{"compound": "Ba4Cd2SbAs3", "space_group": "Cm", "method": "r²SCAN+rVV10", "mean atomic volume [Å³/atom]": 33.5}
{"compound": "β-silver mercury iodide", "method": "r²SCAN", "ρ [g/cc]": 5.74, "energy relative to competing phases [meV per atom]": -4, "crystal binding energy relative to isolated atoms [eV/atom]": 1.94, "lab value": "density = 6.02 g/cm³"}
{"compound": "Ge2 Ho2 Mg1", "space_group": "P4/mbm", "method": "r²SCAN", "mean atomic volume [Å³/atom]": 21.8}
{"compound": "yttrium(III) bromide", "space_group": "P63/mmc", "method": "r²SCAN+rVV10", "formation enthalpy [eV/atom]": -2.03, "lab value": "YBr3 (R-3): formation enthalpy = -845.6 kJ/mol (298 K, solution calorimetry in 4 N HX)"}
{"compound": "Zr2Cu", "space_group": "I4/mmm", "method": "rev-vdW-DF2", "ρ [g/cc]": 7.12, "energy relative to competing phases [meV per atom]": -25, "total DOS at the Fermi energy [per eV per atom]": 0.57}
{"compound": "Bi1 Ca1 Cl1 O2", "space_group": "P21/m", "method": "HSE06", "high-frequency relative permittivity": 3.59, "lowest zone-center optical phonon frequency [cm-1]": 64, "maximum zone-center phonon frequency with LO-TO splitting [cm-1]": 632}
{"compound": "C1 N4 Th2", "space_group": "Immm", "method": "HSE06", "computed smallest valence-to-conduction band separation at the same k-point [eV]": 3.15}
{"compound": "La6Ge2I7", "space_group": "C2/m", "method": "r²SCAN+rVV10", "formation enthalpy [eV/atom]": -1.53}
{"compound": "Bi2 Tl1", "space_group": "P6/mmm", "method": "r²SCAN, from the optical spectrum", "plasma frequency of the conduction electrons [eV]": 7.69}
{"compound": "Pb3I2Cl4", "space_group": "R-3m", "method": "r²SCAN", "high-frequency relative permittivity": 4.76}
{"compound": "Ho1 La3 O4 Te2", "space_group": "P4mm", "system": "temperature: 300", "method": "Boltzmann equation in PET-OMat, on a structure that the potential relaxed and DFT didn't", "average lattice thermal conductivity at 300 K from the Boltzmann transport equation with a machine-learned potential [W/m·K]": 5.59, "lattice contribution to the thermal conductivity at 300 K, maximum over all directions (Boltzmann transport, machine-learnt potential) [W/m·K]": 7.62, "κL along the lowest-κ direction at 300 K (MLIP, BTE) [W/m·K]": 1.54, "ratio of largest to smallest principal lattice thermal conductivity at 300 K from the phonon Boltzmann equation with a machine-learnt potential": 4.94, "orientation-averaged phonon thermal conductivity at 300 K excluding phonon-isotope scattering (BTE with MLIP force constants) [W/m·K]": 5.67, "avg. phonon linewidth/frequency (300 K, BTE, ML potential) [%]": 1.8}
{"compound": "Al1 B2 Hf2", "space_group": "P-6m2", "method": "PBEsol", "resistivity ρ at 300 K [uOhm cm]": 18.9}
{"compound": "Lu2 Ru1 Zn1", "space_group": "Fm-3m", "method": "r²SCAN+rVV10", "magnetic moment [μB per atom]": 0.00}
{"compound": "vacancy-ordered double perovskite rubidium hexabromopalladate", "space_group": "Fm-3m", "method": "r²SCAN+rVV10", "ρ [g/cc]": 4.59, "energy relative to competing phases [meV per atom]": -82, "crystal binding energy relative to isolated atoms [eV/atom]": 2.82}
{"compound": "B6 C3 La1 Y2", "space_group": "R-3m", "method": "r²SCAN", "ρ [g/cc]": 4.88, "energy relative to competing phases [meV per atom]": 18, "total DOS at the Fermi energy [per eV per atom]": 0.23}
{"compound": "indium sulfide bromide", "space_group": "Pmmn", "method": "optB86b-vdW", "mean atomic volume [Å³/atom]": 26.4}
{"compound": "cadmium iodate", "space_group": "P21", "method": "r²SCAN", "remark": "without LO-TO splitting", "highest-frequency Γ mode without LO–TO splitting [cm-1]": 823, "lab value": "Cd(IO3)2 (P212121): highest zone-centre phonon = 813 cm⁻¹ (powder, 35 K, infrared absorbance)"}
{"compound": "CsNaCdSe2", "space_group": "I-4m2", "method": "r²SCAN", "electronic part of the relative permittivity at the r²SCAN level": 4.75}
{"compound": "Pb4 Se3 Ta2 Te1", "space_group": "R3m", "method": "r²SCAN+rVV10", "remark": "the magnetic order is undecided", "maximum local moment m_max [μ_B]": 0.11, "Js [T]": 0.01, "absolute spin polarisation at the Fermi level [%]": 4, "magnetic energy difference ΔE = E_other − EFM (lowest-energy other order) [meV per magnetic atom]": 1}
{"compound": "In2 Pd1 Te3", "space_group": "R-3m", "method": "anisotropic Eliashberg theory in r²SCAN", "Tc (anisotropic Eliashberg, r2SCAN) [K]": 4.9}
{"compound": "Ba2CdSe3", "space_group": "Pnma", "method": "r²SCAN+rVV10", "Eb (lowest exciton, electronic + ionic screening) [eV]": 0.0316, "radius of the lowest-energy exciton including ionic screening [Å]": 19.4, "upper phonon energy cutoff capturing nine-tenths of the lattice contribution to screening [meV]": 25, "relative decrease in lowest-exciton binding energy from ionic screening [%]": 60, "Eb(direct exciton)/ħω(highest polar phonons)": 1.26}
{"compound": "Ba1 Cu2 S1 Se1", "space_group": "I4mm", "method": "r²SCAN", "formation enthalpy [eV/atom]": -1.06}
{"compound": "aluminum oxide", "space_group": "Cmc21", "method": "r²SCAN", "ρ [g/cc]": 3.77, "energy relative to competing phases [meV per atom]": 37, "crystal binding energy relative to isolated atoms [eV/atom]": 6.41, "lab value": "Al2O3 (phase not stated): density = 3.9 g/cm³ (alumina), cohesive energy = 6.389 eV per atom (atomization enthalpy at 298 K, thermochemical cycle)"}
{"compound": "xenotime yttrium orthophosphate", "method": "r²SCAN, harmonic", "softest optical mode frequency at the Γ point (r2SCAN, negative for an unstable mode) [cm-1]": 116, "highest optical phonon frequency at the Gamma point calculated with r2SCAN without LO/TO splitting [cm-1]": 1057, "lowest r2SCAN phonon frequency at zone-boundary points q = G/2 (negative if imaginary) [cm-1]": 71, "largest imaginary phonon frequency (r2SCAN, given as negative, 0 if none) [cm-1]": 0, "maximum phonon energy ħω_max (r²SCAN) [cm-1]": 1184, "mean phonon wavenumber at the r²SCAN level [cm-1]": 485, "lab value": "highest zone-centre phonon = 1058 cm⁻¹ (Raman)"}